Simulation summary

TiSiO4 (titanium orthosilicate) (I-4), (001) plane strained biaxially by +2%, remaining dimensions unchanged by DFT-PBEsol -> energy relative to the unstrained cell 11.26 meV/atom, mean in-plane stress, positive in tension 4.500 GPa
K2MgCdAs2 (P-4m2) by PET-OMAD-S (machine-learned potential) (remark: without LO-TO splitting) -> top optical phonon 256 cm⁻¹
Ti3SnC (Pm-3m) by DFT (LDA) (remark: without LO-TO splitting) -> top optical phonon 657 cm⁻¹
Zn2OS (I-42d) by PBEsol on HSE06 bands + SOC -> hole mobility at 300 K (in the basal plane) 8.378 cm²/(V s), hole mobility at 300 K (along c) 34.75 cm²/(V s), hole mobility at 300 K (in the strained plane, on average) 21.56 cm²/(V s), hole mobility at 300 K (normal to the strained plane) 8.378 cm²/(V s)
L1₁-ordered PtCu, +4.5% biaxial strain parallel to (11-20) by DFT (LDA) -> density of states within about 0.2 eV of the Fermi level 0.468 states/eV per atom, mean Fermi velocity 7.122 10⁵ m/s
Y4TeSe3F4 (Cm) by DFT-PBEsol -> hole mass (harmonic mean over directions) 0.375 m_e, shear modulus (Hill average) 27.25 GPa, Young's modulus (Hill average) 72.21 GPa, highest zone-centre vibration of the computed cell 429.8 cm⁻¹, energy of mixing from YSeF and YTeF in the R-3m structure 6.063 meV/atom, Poisson's ratio (Hill average) 0.325
Nb5Mn (Cmmm) by DFT-r2SCAN -> lowest optical phonon at the zone centre (negative if imaginary) 130.7 cm⁻¹
MgLa2HfO6 (R3) by mBEEF -> computed smallest direct gap 4.969 eV
AgHBrI (Pm) by SCAN (remark: doubtful: it includes the strain energy of another functional's geometry) -> energy of formation -0.27 eV per atom
open-framework silicon (Si24) by GFN1-xTB (tight binding) -> volume 23.7 Å³ per atom [lab value: Si (Fd-3m): volume 20.02 Å³/atom (diffraction)]
HfTaCu (P4/nmm) by DFT-r2SCAN -> density of states within about 0.2 eV of the Fermi level 1.148 states/eV per atom, Drude plasma energy (mean over directions) 3.817 eV, Drude plasma energy (in the basal plane) 4.279 eV, resistivity times mean free path, ρλ (mean over directions) 10.39 10⁻¹⁶ Ω m², resistivity times mean free path, ρλ (in the basal plane) 8.217 10⁻¹⁶ Ω m², resistivity times mean free path, ρλ (along c) 22.01 10⁻¹⁶ Ω m²
In3AlP2Sb2 (Pmm2) by DFT-HSE06 -> mean electron mass 0.07 electron masses